DFT results

sodium diselenide [P1̄] by evGW@r2SCAN => calculated band gap 3.58 eV
SnSbAs₂ [Cm] by GGA-PBEsol => bulk elastic modulus 57 GPa
MoWTa₂ [P4mm] by HSE (remark: without LO-TO splitting) => highest optical phonon frequency at Γ 257 1/cm
Co₂SrGeP [I4mm] by GGA-PBEsol => bulk elastic modulus 80 GPa
NiCu₂Mo [P4/mmm], same cell size and shape as MoRu₂Ni by HSE12s => D(E) averaged from about 0.2 eV below to about 0.2 eV above EF 0.185 states/eV per atom, spin polarization near the Fermi level -83.31 %, largest local magnetic moment (spin contribution) 2.100 μB
PbLu [Cmcm], same cell size and shape as ScPb by GGA-PBEsol (remark: without LO-TO splitting) => highest optical phonon frequency at Γ 150 1/cm
Rb3ScCl6 [R-3] by LDA (remark: doubtful: it includes the strain energy of another functional's geometry) => E_form -2.24 eV per atom
RuTa₂CN₂ [Pm] by r²SCAN => D(E) averaged from about 0.2 eV below to about 0.2 eV above EF 0.487 states/eV per atom, free-carrier plasma energy averaged over all directions 2.963 eV, (ρλ)_avg over directions 16.43 10⁻¹⁶ Ω m²
Ga4Sb3As [P3m1] by GGA-PBEsol => D(E) averaged from about 0.2 eV below to about 0.2 eV above EF 0.039 states/eV per atom
OsVSb [F4̄3m] by GGA-PBEsol => D_calc 11.07 g/cm3, mean nearest-neighbour distance 2.605 Å, lattice parameter a 6.017 Å, mean distance between the osmium site and the 8 closest atoms 2.605 Å
strontium arsenide [P3̄m1] by vdW-DF3-opt2 (remark: without LO-TO splitting) => highest optical phonon frequency at Γ 161 1/cm
In₃Zn₃PtPd₂Zr₃ [Imm2] by PET-OMAD-S (machine-learned potential) => V/N 17.5 Å³/atom
PbZnF₆ [R3̄] by r²SCAN => frequency of the lowest Γ-point optical mode (negative values denote imaginary frequencies) 118.6 1/cm
ZnCuSr₂ [R3m], same cell size and shape as Ba₂CuZn by rVV10 => D(E) averaged from about 0.2 eV below to about 0.2 eV above EF 0.683 states/eV per atom, mean Fermi velocity ⟨vF⟩ 5.090 10⁵ m/s
Cu3Au-type InMg₃ by HSE (remark: without LO-TO splitting) => highest optical phonon frequency at Γ 236 1/cm
NaKTeBr₂Cl₄ [C2] by rMS-RPBEl => calculated band gap 3.01 eV
C16 Zr2Ni [I4/mcm], +1.5% uniaxial strain along [110] by GGA-PBEsol => V/N 17.7 Å³/atom [experiment: unstrained Zr2Ni (I4/mcm): volume 18.32 Å³/atom (diffraction)]
TiWHfN₃ [P3̄m1] by MS-PBEl => E_form -0.97 eV per atom
PdS2Cl6 [P-1] by r2SCAN+D3(BJ) => V/N 25.3 Å³/atom
Ga₃Hf₄Si₅ [Cm] by GGA-PBEsol => bulk elastic modulus 132 GPa
AgLa₂Ba [P4mm] by HSE (remark: without LO-TO splitting) => highest optical phonon frequency at Γ 107 1/cm
W₃Hf₂Ta [P4/mmm], same cell size and shape as TaNb₂W₃ by r²SCAN => D(E) averaged from about 0.2 eV below to about 0.2 eV above EF 1.166 states/eV per atom
MgBaS₂O₈ [R3̄], biaxially strained by +1.2% in the (101̄0) plane by HSE => calculated band gap 8.04 eV
PdIrO₄ [Cmmm], biaxially strained by +0.75% in the (001) plane by MS2 => D(E) averaged from about 0.2 eV below to about 0.2 eV above EF 0.337 states/eV per atom, spin polarization near the Fermi level -5.80 %, largest local magnetic moment (spin contribution) 0.593 μB